Relaxed structures from a DFT study of interstitial Ru in ZrSiO4 (I41/amd)

They can include metastable forms and reference structures, such as a clean host or a free molecule. Learned potentials proposed many of the starting structures, and made any amorphous part.

A periodic cell (O64RuSi16Zr16, charge +1, atomic moments summing to 1 μB), relaxed in r2SCAN:
97
Lattice="6.6226 -6.6226 5.988 6.6226 6.6226 5.988 -6.6226 -6.6226 5.988" pbc="T T T"
Ru 1.684 0.173 1.572
O 1.234 -1.812 2.712
O -1.218 -1.719 2.678
Si -0.007 -1.705 3.761
Zr 3.38 1.655 3.753
O 3.361 -2.898 4.197
O 3.333 -0.452 4.16
O 0.008 -0.442 4.784
O -0.01 -2.897 4.853
Zr 0.027 -4.988 5.235
Si 3.325 -1.66 5.252
O 4.519 -4.966 5.649
O -2.043 -4.899 5.604
O 2.09 1.631 5.618
O 2.096 -4.982 5.676
O -4.482 -4.907 5.667
O 4.528 1.648 5.662
O 2.096 -1.666 6.311
O 4.541 -1.642 6.324
Si 3.316 -4.971 6.747
Si -3.2 -4.904 6.713
Zr 6.632 -1.647 6.734
Si 3.292 1.644 6.721
Zr 6.549 4.878 6.723
Zr 0.007 -1.677 6.75
O 6.543 -3.735 7.124
O 6.628 2.833 7.144
O -0.001 -6.2 7.169
O 6.283 -6.188 7.224
O 0.012 -3.758 7.18
O 6.637 0.415 7.161
O -2.918 -6.188 7.775
O 3.335 -6.188 7.821
O -3.236 -3.745 7.834
O 3.323 -3.749 7.816
O 3.294 0.429 7.796
O 3.286 2.865 7.792
Zr 3.316 -8.281 8.238
Si 0.015 -4.981 8.239
Si 6.462 -4.882 8.237
Zr 3.318 -1.657 8.238
Si 6.634 1.629 8.233
Zr -3.217 -8.373 8.288
O -1.165 -8.323 8.664
O 1.253 -8.276 8.663
O -1.212 -1.656 8.675
O 5.406 -1.686 8.675
O 7.846 -1.676 8.65
O 1.23 -1.646 8.669
O 7.847 -5.029 9.125
O -1.181 -4.951 9.344
O 1.231 -4.989 9.312
O 5.411 1.642 9.285
O 7.849 1.64 9.31
O 5.371 -4.861 9.395
Si 0.044 -8.291 9.737
Si 0.012 -1.652 9.741
Si 6.636 -1.682 9.735
Zr 9.931 1.629 9.747
Zr 3.329 1.666 9.701
Zr 3.282 -4.969 9.759
O 3.318 -9.494 10.143
O 3.33 -7.056 10.166
O 3.264 -2.874 10.179
O 9.916 -2.897 10.16
O 9.933 -0.454 10.163
O 3.356 -0.42 10.168
O 0.03 -9.511 10.8
O 0.017 -7.069 10.803
O 0.013 -2.885 10.806
O 6.685 -2.914 10.795
O 6.622 -0.463 10.809
O 0.001 -0.443 10.832
Zr -0.03 -11.583 11.2
Si 3.325 -8.284 11.229
Zr 0.011 -4.988 11.232
Si 9.913 -1.676 11.226
Si 3.343 -1.645 11.227
Zr 6.606 -4.991 11.27
O 2.093 -4.981 11.668
O 4.534 -4.986 11.689
O 2.104 -8.3 12.302
O 4.543 -8.284 12.305
O 4.553 -1.735 12.297
O 8.708 -1.653 12.305
O 11.13 -1.7 12.297
O 2.1 -1.563 12.308
Si 3.309 -4.998 12.743
Zr 6.643 -1.67 12.727
O 6.626 -6.201 13.15
O 6.645 -3.768 13.154
O 3.305 -6.211 13.813
O 3.305 -3.785 13.818
Zr 3.32 -8.28 14.228
Si 6.633 -4.985 14.228
O 5.409 -4.979 15.298
O 7.842 -4.992 15.31

A periodic cell (O64RuSi16Zr16, charge -1, atomic moments summing to 0.9 μB), relaxed in r2SCAN:
97
Lattice="6.6226 -6.6226 5.988 6.6226 6.6226 5.988 -6.6226 -6.6226 5.988" pbc="T T T"
Ru 1.564 0.171 1.426
O 1.231 -1.776 2.684
O -1.222 -1.688 2.677
Si -0.002 -1.658 3.743
Zr 3.277 1.643 3.746
O 3.33 -2.894 4.176
O 3.293 -0.457 4.159
O -0.006 -2.87 4.825
O 0.049 -0.426 4.798
Zr 0.014 -4.959 5.242
Si 3.318 -1.667 5.242
O -2.062 -4.943 5.644
O 4.493 -4.93 5.614
O -4.465 -4.807 5.586
O 2.084 -4.976 5.677
O 2.105 1.585 5.72
O 4.538 1.611 5.657
O 2.105 -1.678 6.317
O 4.54 -1.655 6.308
Si 3.32 -4.979 6.731
Si -3.27 -4.917 6.725
Zr 0.009 -1.653 6.724
Zr 6.631 -1.7 6.749
Zr 6.558 4.901 6.676
Si 3.341 1.617 6.751
O 6.19 -6.206 7.073
O 6.597 2.819 7.135
O 0.007 -6.185 7.176
O 0.007 -3.748 7.171
O 6.591 -3.746 7.179
O 6.652 0.393 7.173
O -3.008 -6.176 7.816
O 3.317 -6.205 7.794
O 3.348 -3.764 7.803
O -3.255 -3.73 7.824
O 3.356 0.405 7.831
O 3.333 2.849 7.809
Zr 3.321 -8.294 8.23
Si 0.018 -4.965 8.25
Zr 3.327 -1.677 8.238
Si 6.636 1.624 8.227
Zr -3.264 -8.356 8.254
Si 6.796 -4.947 8.309
O -1.213 -1.66 8.634
O -1.188 -8.309 8.68
O 1.244 -8.297 8.674
O 1.237 -1.698 8.651
O 7.846 -1.678 8.698
O 5.407 -1.642 8.666
O -1.189 -4.959 9.334
O 1.257 -4.978 9.3
O 5.477 -5.006 9.333
O 5.423 1.641 9.303
O 7.86 1.667 9.294
O 7.811 -4.461 9.569
Si 0.03 -8.312 9.748
Zr 3.381 -4.989 9.714
Si 0.005 -1.688 9.704
Zr 9.945 1.635 9.734
Zr 3.328 1.651 9.723
Si 6.61 -1.645 9.756
O 3.34 -9.49 10.131
O 3.38 -2.9 10.129
O 3.315 -7.063 10.158
O 9.983 -2.886 10.157
O 3.292 -0.457 10.195
O 9.923 -0.449 10.166
O 0.006 -9.528 10.814
O 0.026 -7.086 10.808
O -0.03 -2.912 10.768
O 0.008 -0.47 10.763
O 6.638 -0.399 10.799
O 6.482 -2.794 10.898
Si 3.319 -8.288 11.223
Zr 0.014 -5.001 11.218
Si 3.329 -1.71 11.228
Si 9.906 -1.679 11.225
Zr -0.022 -11.631 11.274
Zr 6.634 -4.915 11.258
O 2.102 -4.976 11.653
O 4.534 -4.988 11.655
O 2.105 -8.307 12.304
O 4.543 -8.281 12.286
O 2.103 -1.877 12.274
O 4.524 -1.657 12.326
O 8.683 -1.684 12.287
O 11.104 -1.7 12.305
Si 3.318 -5 12.722
Zr 6.612 -1.644 12.748
O 6.626 -6.208 13.166
O 6.629 -3.755 13.183
O 3.308 -6.22 13.791
O 3.365 -3.802 13.818
Zr 3.314 -8.29 14.233
Si 6.638 -4.992 14.239
O 5.416 -5 15.307
O 7.867 -5.007 15.287
